Calculated properties

When Sr2HfTe4 (010) (space group Pbam) (13.1 Å thick) is calculated with HSE, the EA is 3.43 eV.

We ran HSE on the (11-20) surface of Cd4ZnSeTe4 (space group R3m) (6.7 Å film) and found that its EA is 3.55 eV.

When a 2D sheet of VPO5 is calculated with HSE12s, the EA is 5.47 eV.

We ran HSE on Rb2TeO2F4 (110) (space group C2/m) (10.4 Å thick) and found that its EA is 1.67 eV.

We ran HSE on Rb2Ni3S4 (110) (space group Fmmm) (5.0 Å thick) and found that its EA is 2.46 eV.

When LiSnS2 (10-10) (space group R-3m) (8.7 Å thick) is calculated with r2SCAN+SOC, the EA is 4.44 eV.

We ran HSE on honeycomb Li2IrO3 (010) (8.4 Å thick) (remark: doubtful: this k-mesh is coarse for a metal) and found that its EA is 5.00 eV.

We ran HSE on the (010) surface of Cs2PbSbH (space group P21/m) (7.0 Å film) and found that its EA is 1.92 eV.

When In3GaNAs3 (010) (space group Cm) (6.0 Å thick) is calculated with r²SCAN, the EA is 4.39 eV.

We ran r2SCAN+rVV10 on Pb4CdS5 (001) (space group I4/m) (11.7 Å thick) and found that its EA is 2.86 eV.

We ran HSE on InGa3AlSb5 (010) (space group Cm) (6.6 Å thick) and found that its EA is 4.43 eV.

When a film, in (11-20) orientation, of Ca2SF2 (thickness: approx. 10 Å, indexing: ordered cell) is calculated with r²SCAN, the EA is 1.20 eV.

We ran LDA on a 2D sheet of SnSSe (space group P63mc) (4 monolayers) (remark: doubtful) and found that its EA is 6.38 eV.

We ran WC on CsZnI3 (110) (space group C2/m) (8.2 Å thick) and found that its EA is 2.60 eV.

We ran PBEsol+D3 on CsClF2 (010) (space group C2/m) (12.1 Å thick) and found that its EA is 2.75 eV.

We ran v2-sregTM on a (010) film of ScBiS2 (about 7 Å thick ({11-20} on the underlying hexagonal axes)) and found that its EA is 3.99 eV.

We ran MGGAC on a film, in (001) orientation, of AuBiO2 (thickness: approx. 12 Å, indexing: ordered cell, substitution: Sb for outermost Bi) and found that its EA is 3.79 eV.

When Na3BrI2 (001) (space group Immm) (13.3 Å thick) is calculated with rSCAN, the EA is 2.34 eV.

When SrTiO3 (10-11) (space group R-3) (13.3 Å thick) is calculated with HSE, the EA is 0.89 eV. In the lab, SrTiO3 (perovskite, Pm-3m) shows an electron affinity of 4.1 eV (single crystal).

We ran GGA-PBEsol on TiSiC2 (11-20) (space group P3m1) (4.9 Å thick) and found that its EA is 3.87 eV.

We ran GGA-PBEsol on tetragonal zircon BiVO4 (100) (space group I41/amd) (3.7 Å thick) and found that its EA is 4.17 eV.

We ran HSE on TiSnS2Se2 (110) (space group Imm2) (15.3 Å thick) (remark: doubtful: this k-mesh is coarse for a metal) and found that its EA is 5.46 eV.

We ran r2SCAN+D3(BJ) on Cs2Y2S3Te (11-20) (space group P3m1) (6.2 Å thick) and found that its EA is 1.92 eV.

We ran N12-SX on MgH2OCl2 (100) (space group Pnma) (8.8 Å thick) and found that its EA is 1.96 eV.